{"compound": "tetragonal ordered Mg0.5Zn0.5O", "space_group": "#123", "system": "+2% [100] uniaxial strain", "method": "DFT-LDA", "lattice constant c [Å]": 4.160, "density [g/cm³]": 5.416, "mean distance to the nearest neighbour [Å]": 2.080, "shortest distance from Mg to its first shell of neighbours [Å]": 2.080, "longest distance from Mg to its first shell of neighbours [Å]": 2.118, "mean transverse strain [%]": -0.501}
{"compound": "monoclinic Sr4RhSbO8", "space_group": "#12", "method": "DFT (PBEsol)", "volume [Å³/atom]": 14.1}
{"compound": "hexagonal molybdenum phosphide (MoP)", "space_group": "#187", "system": "-2.4% (0001) biaxial strain", "method": "DFT-LDA", "density of states within about 0.2 eV of the Fermi level [states/eV per atom]": 0.334, "mean Fermi velocity [10⁵ m/s]": 7.084, "energy relative to the unstrained cell [meV/atom]": 21.61, "mean in-plane stress, positive in tension [GPa]": -10.67}
{"compound": "rhombohedral Bi8Se9", "space_group": "#166", "system": "in the unit cell of Bi8Te9", "method": "r2SCAN+D3(BJ)", "mean distance to the nearest neighbour [Å]": 2.968, "mean distance from the Se site to its first shell of neighbours [Å]": 3.028}
{"compound": "indium monosulfide (InS)", "system": "nanosheet, uniaxially strained in-plane by -1.5%, normal to a shortest lattice vector", "method": "DFT (PBEsol)", "electron affinity [eV]": 4.42}
{"compound": "rhombohedral Sc3GaO6", "space_group": "#148", "method": "DFT (PBE)", "formation energy [eV/atom]": -3.08}
{"compound": "SnGe", "space_group": "P63mc", "method": "GFN1-xTB (tight binding)", "energy relative to the I-4m2 structure [meV/atom]": 149.7}
{"compound": "tetragonal CuSn5O6", "space_group": "#99", "method": "PBE+D3(BJ)", "volume [Å³/atom]": 16.7}
{"compound": "L11 PtCu", "space_group": "R-3m", "method": "DFT (PBEsol)", "density of states within about 0.2 eV of the Fermi level [states/eV per atom]": 0.445, "mean Fermi velocity [10⁵ m/s]": 7.140}
{"compound": "rock salt indium nitride", "method": "PBE+D3", "remark": "doubtful", "density of states within about 0.2 eV of the Fermi level [states/eV per atom]": 0.010}
{"compound": "tetragonal iron(II) fluoride (FeF2)", "space_group": "#136", "system": "-2% [110] uniaxial strain", "method": "DFT-LDA", "remark": "not the ground state", "calculated band gap [eV]": 0.00}
{"compound": "TaNbSe5", "space_group": "Pmm2", "method": "DFT (PBE)", "remark": "doubtful: it relaxed to a cell whose proportions differ from the given one's by over 8%", "hole mass (harmonic mean over directions) [m_e]": 0.672}
{"compound": "orthorhombic Ta3Al5", "space_group": "#47", "method": "r2SCAN meta-GGA", "lattice constant a [Å]": 3.851, "lattice constant b [Å]": 4.058, "lattice constant c [Å]": 8.242, "density [g/cm³]": 8.739, "mean distance to the nearest neighbour [Å]": 2.759, "shortest distance from Al to its first shell of neighbours [Å]": 2.719}
{"compound": "tetragonal zinc selenide (ZnSe)", "space_group": "#129", "system": "(001) plane strained biaxially by +3%, remaining dimensions unchanged", "method": "revPBE+D3(BJ)", "calculated smallest direct gap [eV]": 1.144, "experiment": "unstrained ZnSe (sphalerite, F-43m): band gap 2.58 eV (at Γ)"}
{"compound": "WSe3", "space_group": "Cmcm", "method": "DFT (PBEsol)", "density [g/cm³]": 5.840, "mean distance to the nearest neighbour [Å]": 2.333, "lattice constant a [Å]": 6.878, "lattice constant b [Å]": 7.426, "lattice constant c [Å]": 9.369, "mean distance from the Se site to its first shell of neighbours [Å]": 2.365}
{"compound": "monoclinic Na2CoSnO4", "space_group": "#12", "system": "(001) plane strained biaxially by +2%, remaining dimensions unchanged", "method": "r2SCAN meta-GGA", "largest spin moment on one atom [μB]": 2.584, "energy relative to the unstrained cell [meV/atom]": 6.953, "mean in-plane stress, positive in tension [GPa]": 4.729}
{"compound": "triclinic MnIrB2P2", "space_group": "#1", "system": "at 4 GPa", "method": "r2SCAN meta-GGA", "remark": "doubtful: the cells may differ in a second way, such as a distortion that only some of them made, so their differences needn't come from the stated change", "density of states within about 0.2 eV of the Fermi level [states/eV per atom]": 0.104}
{"compound": "HfTa2O6", "space_group": "P-3m1", "method": "MACE-MPA-0 (machine-learned potential)", "remark": "doubtful: it relaxed to a cell whose proportions differ from the given one's by over 8%", "elastic constant C44 [GPa]": 133.4, "Poisson's ratio (Hill average)": 0.382, "longitudinal speed of sound in a polycrystal [km/s]": 5.954, "transverse speed of sound in a polycrystal [km/s]": 2.602, "elastic Debye temperature [K]": 398.5}
{"compound": "zinc-blende BeS", "space_group": "F-43m", "method": "PET-OMAD-S+D3(BJ) (machine-learned potential)", "formation energy [eV/atom]": -1.19, "experiment": "formation enthalpy -56.1 kcal/mol (sphalerite, powder)"}
{"compound": "monoclinic HfTiTa2N4", "space_group": "#10", "method": "DFT (PBEsol)", "density [g/cm³]": 12.82, "mean distance to the nearest neighbour [Å]": 2.171, "lattice constant a [Å]": 5.338, "lattice constant b [Å]": 3.084, "lattice constant c [Å]": 5.374, "β of the conventional cell [°]": 109.4}
{"compound": "orthorhombic Zr2VRu3Si3", "space_group": "#38", "method": "revTPSS", "remark": "doubtful: it includes the strain energy of another functional's geometry", "formation energy [eV/atom]": -0.85}
{"compound": "monoclinic VMoSi4", "space_group": "#3", "method": "DFT (PBE)", "lattice constant a [Å]": 4.607, "lattice constant b [Å]": 12.88, "lattice constant c [Å]": 4.613, "β of the conventional cell [°]": 119.9}
{"compound": "trigonal W3MoS2Se6", "space_group": "#156", "system": "-0.8% (0001) biaxial strain", "method": "GFN1-xTB (tight binding)", "volume [Å³/atom]": 18.2}
{"compound": "tetragonal cesium silver antimony chloride (Cs2AgSbCl6)", "space_group": "#123", "system": "P4/mmm atomic arrangement with 67% mixed pairs", "method": "DFT (PBEsol)", "energy relative to the Fm-3m order [meV/atom]": 30.42}
{"compound": "hexagonal silicon carbide (SiC)", "space_group": "#194", "method": "GFN1-xTB (tight binding)", "volume [Å³/atom]": 17.4, "experiment": "SiC (R3m): volume 10.33 Å³/atom (diffraction)"}
{"compound": "CdSb", "space_group": "P4/mmm", "method": "r2SCAN meta-GGA", "volume [Å³/atom]": 27.9, "experiment": "CdSb (Pbca): volume 28.46 Å³/atom (diffraction)"}
{"compound": "tetragonal Cs2AuBiI6", "space_group": "#123", "method": "revTPSS", "calculated band gap [eV]": 0.00}
{"compound": "tetragonal Si5C3Ge2", "space_group": "#119", "method": "DFT (PBEsol)", "formation energy [eV/atom]": 0.21}
{"compound": "monoclinic HfSnS2Se2", "space_group": "#6", "system": "(100) plane strained biaxially by +2.4%, remaining dimensions unchanged", "method": "PBE+D3(BJ)", "mean distance to the nearest neighbour [Å]": 2.595, "shortest distance from S to its first shell of neighbours [Å]": 2.512}
{"compound": "Si3As4", "space_group": "P31c", "method": "DFT (PBEsol)", "density [g/cm³]": 4.017, "mean distance to the nearest neighbour [Å]": 2.371, "lattice constant a [Å]": 10.05, "lattice constant c [Å]": 7.263, "mean distance from the As site to its 3 nearest neighbours [Å]": 2.393}
{"compound": "L12 Fe3Pt", "space_group": "#221", "system": "+2% [001] uniaxial strain, lateral dimensions fixed", "method": "TPSS", "density of states within about 0.2 eV of the Fermi level [states/eV per atom]": 1.050, "spin polarisation near the Fermi level [%]": -58.54, "largest spin moment on one atom [μB]": 2.695, "experiment": "unstrained Fe3Pt (Pm-3m): ordered moment 2.7 μB (for Fe)"}
{"compound": "Al3Nb3N8", "space_group": "P-6", "system": "at 15 GPa", "method": "DFT-LDA", "lattice constant a [Å]": 7.928, "lattice constant c [Å]": 3.190, "density [g/cm³]": 4.512, "mean distance to the nearest neighbour [Å]": 1.828, "mean distance from the Nb site to its 4 nearest neighbours [Å]": 1.894}